Q: What does HSE06 give for CoIr$_{2}$Si$_{6}$ (space group P$\bar{3}$m1)?
A: The near-Fermi-level density of states (DOS, window half-width ≈ 0.2 eV) is 0.271 states/eV per atom.

Q: What does LDA give for Ba$_{2}$Ir$_{2}$RhAuB$_{4}$ (space group C222)?
A: The near-Fermi-level density of states (DOS, window half-width ≈ 0.2 eV) is 0.344 states/eV per atom.

Q: What does r²SCAN give for Ir$_{2}$Rh$_{2}$Cu (space group Cm)?
A: The near-Fermi-level density of states (DOS, window half-width ≈ 0.2 eV) is 0.939 states/eV per atom.

Task: estimate the PBEsol result for Sc3Pd2Au (space group P4/mmm).
Answer: near-Fermi-level density of states (DOS, window half-width ≈ 0.2 eV) 0.748 states/eV per atom

Q: What does vdW-DF-C09 give for MgCdInBi (space group Pmmm)?
A: The near-Fermi-level density of states (DOS, window half-width ≈ 0.2 eV) is 0.410 states/eV per atom and the mean Fermi speed is 9.418 10⁵ m/s.

Q: What does LDA give for Mg$_{2}$LaZn$_{2}$ (space group I4/mmm) (ε$_{biax}$ = -3% in the (110) plane, all other strains zero)?
A: The near-Fermi-level density of states (DOS, window half-width ≈ 0.2 eV) is 0.898 states/eV per atom, the energy relative to the unstrained structure is 18.23 meV per atom and the average in-plane stress (tensile positive) is -4.585 GPa.

Q: What does mBEEF give for MoZnAl$_{2}$ (space group I$\bar{4}$m2) (remark: doubtful: the average over energy may be far from the value at the Fermi level itself, and can even change the other way)?
A: The near-Fermi-level density of states (DOS, window half-width ≈ 0.2 eV) is 0.089 states/eV per atom.

Q: What does AM05+SOC give for Sr$_{2}$Zn$_{2}$GeSn (space group P$\bar{6}$m2)?
A: The near-Fermi-level density of states (DOS, window half-width ≈ 0.2 eV) is 0.297 states/eV per atom.

Task: estimate the LDA result for TaW (space group Pmm2) (remark: doubtful: the average over energy may be far from the value at the Fermi level itself, and can even change the other way).
Answer: near-Fermi-level density of states (DOS, window half-width ≈ 0.2 eV) 0.880 states/eV per atom

Task: estimate the LDA result for Si$_{5}$Ge$_{3}$Sn$_{2}$ (space group R3m).
Answer: near-Fermi-level density of states (DOS, window half-width ≈ 0.2 eV) 0.070 states/eV per atom

Q: What does HSE06 give for TiNbRu$_{3}$Ga (space group Amm2) (-1.5% axial strain in the [001] direction)?
A: The near-Fermi-level density of states (DOS, window half-width ≈ 0.2 eV) is 0.105 states/eV per atom, the energy relative to the unstrained structure is 3.368 meV per atom and the uniaxial stress (tension positive) is -4.972 GPa.

Q: What does PBEsol give for Si$_{3}$Ni$_{2}$ (space group I4/mmm)?
A: The near-Fermi-level density of states (DOS, window half-width ≈ 0.2 eV) is 0.399 states/eV per atom, the G$_{VRH}$ is 59.67 GPa, the E$_{Hill}$ is 159.0 GPa, the Hill-averaged Poisson ratio is 0.333, the longitudinal wave speed c$_{L}$ in a polycrystal is 6.508 km/s and the transverse sound velocity v$_{t}$ of the polycrystalline aggregate is 3.259 km/s.

Q: What does PBEsol give for CaSrAgGa (space group F-43m)?
A: The near-Fermi-level density of states (DOS, window half-width ≈ 0.2 eV) is 0.734 states/eV per atom, the mean Fermi speed is 5.060 10⁵ m/s, the G$_{VRH}$ is 18.07 GPa, the E$_{Hill}$ is 46.77 GPa, the C$_{11}$ is 51.59 GPa and the C$_{12}$ is 30.97 GPa.

Task: estimate the vdW-DF-cx result for Ta3Si (space group I4/mmm).
Answer: near-Fermi-level density of states (DOS, window half-width ≈ 0.2 eV) 0.977 states/eV per atom

Q: What does r²SCAN give for InSb$_{2}$ (space group P$\bar{3}$m1)?
A: The near-Fermi-level density of states (DOS, window half-width ≈ 0.2 eV) is 0.534 states/eV per atom, the mean Fermi speed is 10.04 10⁵ m/s, the intraband plasma frequency ω$_{p}$ (isotropic average) is 8.213 eV, the intraband plasma frequency ω$_{p}$ (E ∥ ab) is 8.033 eV, the Drude plasma energy ħω_p along the c axis is 8.562 eV and the product of resistivity and electron mean free path, averaged over directions is 9.120 10⁻¹⁶ Ω m².

Task: estimate the r²SCAN+rVV10 result for fluorite-type NiSi$_{2}$.
Answer: near-Fermi-level density of states (DOS, window half-width ≈ 0.2 eV) 0.274 states/eV per atom, mean Fermi speed 6.595 10⁵ m/s, intraband plasma frequency ω$_{p}$ (isotropic average) 5.317 eV and product of resistivity and electron mean free path, averaged over directions 13.91 10⁻¹⁶ Ω m²
In experiments on it, the plasma energy is 4.6 eV.

Q: What does LDA give for HfTi$_{2}$O (space group Cmmm)?
A: The near-Fermi-level density of states (DOS, window half-width ≈ 0.2 eV) is 0.505 states/eV per atom and the mean Fermi speed is 3.433 10⁵ m/s.

Task: estimate the r²SCAN+rVV10 result for WTa$_{2}$S$_{5}$Te (space group P3m1).
Answer: near-Fermi-level density of states (DOS, window half-width ≈ 0.2 eV) 0.691 states/eV per atom

Q: What does WC give for Sc2CH2 (space group P-3m1) (-0.5% biaxial strain in the (0001) plane)?
A: The near-Fermi-level density of states (DOS, window half-width ≈ 0.2 eV) is 0.142 states/eV per atom, the energy relative to the unstrained structure is 0.661 meV per atom and the average in-plane stress (tensile positive) is -1.507 GPa.

Task: estimate the HSE06 result for WGe$_{2}$ (space group I4/mmm).
Answer: near-Fermi-level density of states (DOS, window half-width ≈ 0.2 eV) 0.101 states/eV per atom

Task: estimate the r²SCAN result for B19 VPt.
Answer: near-Fermi-level density of states (DOS, window half-width ≈ 0.2 eV) 0.972 states/eV per atom and mean Fermi speed 3.335 10⁵ m/s

Q: What does LDA give for Mn$_{2}$Ge (space group P6$_{3}$/mmc) (+3% shear, axes [0001] and [11$\bar{2}$0])?
A: The near-Fermi-level density of states (DOS, window half-width ≈ 0.2 eV) is 1.115 states/eV per atom, the DOS spin polarization near E$_{F}$ is -23.72 % and the largest local spin magnetic moment μ$_{spin}$ is 2.384 Bohr magnetons.

Q: What does PBEsol+SOC give for CdIr2Sn2 (space group P-3m1)?
A: The near-Fermi-level density of states (DOS, window half-width ≈ 0.2 eV) is 0.457 states/eV per atom.

Q: What does PBEsol give for Hf2V3Co (space group R-3m) (+2% uniaxial strain along [11-20])?
A: The near-Fermi-level density of states (DOS, window half-width ≈ 0.2 eV) is 0.814 states/eV per atom, the energy relative to the unstrained structure is 2.867 meV per atom and the uniaxial stress (tension positive) is 3.147 GPa.